crystal, space group, system, theory, remark, result, experiment
IrTe2, P-3m1, -, r2SCAN+rVV10, -, average volume per atom 24.4 Å^3/atom, "IrTe2 (C2): volume 23.77 Å³/atom (100 K, diffraction)"
orthorhombic AgAs₂Ba₂Cu, "Pmma, #51", -, r2SCAN+rVV10, -, formation energy from the elements -0.92 eV per atom, -
orthorhombic Al₂BeO₆Si, "Cmcm, #63", -, r²SCAN, -, average volume per atom 8.5 Å^3/atom, -
BaAuGe, P63/mmc, -, r²SCAN, -, calculated density 7.98 g/cm³; decomposition energy ΔE_d (compound minus competing phases) 35 meV per atom; atomization energy per atom 3.84 eV per atom; D(E_F) 0.77 per eV per atom, -
λ-BNdO₃, -, (112)-oriented surface, r²SCAN, -, surface energy γ 0.97 J/m^2, -
triclinic Ca₂HfO₁₃Si₃Y₂, "P1̄, #2", -, HSE06, -, calculated VBM–CBM gap 6.91 eV, -
monoclinic HfK₈Mo₆O₂₄, "P2₁/c, #14", -, r²SCAN, -, incompressibility 29 GPa, -
WMoSe3S, P-6m2, -, HSE06, -, net magnetic moment μ 0.00 Bohr magnetons per atom, -
tetragonal GaMn₃Pt₄, "I4/mmm, #139", -, r²SCAN, -, formation energy from the elements -0.72 eV per atom, -
rhombohedral Cs₃Hf₄N₈O₈Sc₈, "R3̄m, #166", -, r2SCAN+rVV10, -, formation energy from the elements -2.67 eV per atom, -
trigonal Ca₄O₉Ta₂, "P3c1, #158", -, HSE06, -, calculated minimum direct band gap 5.79 eV, -
RbV4O10, C2/m, -, r²SCAN, the magnetic order is undecided, largest atomic magnetic moment 0.24 μB; μ_0M 0.00 T; absolute value of the spin polarization at E_F 0.00 %; energy change from FM to the most stable non-FM ordering -1 meV per magnetic atom, -
hexagonal MoO₃, "P6₃/m, #176", -, r2SCANh, -, net magnetic moment μ 0.00 Bohr magnetons per atom, -
orthorhombic MoO₄Sn, "Pnma, #62", -, r²SCAN, -, incompressibility 18 GPa, -
RbSc8Cl8, R-3m, -, r2SCAN+rVV10, -, formation energy from the elements -1.72 eV per atom, -
trigonal Cd₂GeI₆, "P3̄m1, #164", -, r2SCAN+D4, -, formation energy from the elements -0.58 eV per atom, -